Simulation summary

compound	space group	case	theory	remark	result	observed
Sb2Se3	-	atomically thin sheet	optB88-vdW	-	electron affinity (EA) 5.10 eV	-
GeSb2S4	-	atomically thin sheet, bilayer, one layer rotated by 180°, S directly above Sb	PBE+SOC	doubtful	workfunction 4.83 eV	-
Ta2NbVC4	P-6m2	periodic 2/2 multilayer	PBE	-	volume per atom 11.1 Å3/atom	-
CuAu-ordered GaP0.5As0.5	-	-	PBEsol+D3(BJ)	-	Debye temperature from elastic constants 374.1 K	-
Sn4SSeTe2	Pm	-	LDA	-	volume per atom 27.6 Å3/atom	-
Zr3Nb3Hg2	P321	periodic 3/3 multilayer	PBEsol	-	theoretical band-gap energy 0.00 eV	-
AlGaNP	Pm	1 + 1 superlattice	HSE06	doubtful: the step to a band edge, which was taken from another method's bands, may not hold here	theoretical band-gap energy 0.00 eV	-
Bi2Se3	-	atomically thin sheet	HSE06	-	E_vac − E_VBM 6.37 eV	-
RuIr	P4/mmm	periodic 3/3 multilayer	MACE-MPA-0 (machine-learned potential)	-	volume per atom 14.2 Å3/atom	-
MgCdZn2O4	Pm	periodic 1/1 multilayer	SevenNet-l3i5 (machine-learned potential)	-	ΔHf -1.61 eV per atom	-
InGaSSe	-	atomically thin sheet, bilayer, parallel stacking, Se over S	PBE+rVV10L	doubtful	electron affinity (EA) 4.97 eV	-
double perovskite Ba2MnWO6	Fm-3m	-	PBEsol	-	magnetic moment 0.50 μB per atom	-
In2SeS	-	sheet, two layers, turned 180°, Se over a hollow	PBE+D3(BJ)	-	bilayer binding energy 0.292 J m⁻²	-
fcc Li	-	-	PBE	-	mean density of states in a window of roughly ±0.4 eV centred on EF 0.476 states/eV per atom; ħω_p (directional average) 6.712 eV; product of resistivity and electron mean free path, averaged over directions 9.290 10⁻¹⁶ Ω m²	Li (Im-3m): plasma energy 6.4 eV (by fitting optical data)
rutile VO2	P42/mnm	-	r2SCAN	-	magnetic moment 0.33 μB per atom	-
Co6NiPd	Pmn21	periodic 2/2 multilayer	SevenNet-l3i5 (machine-learned potential)	-	ΔHf 0.03 eV per atom	-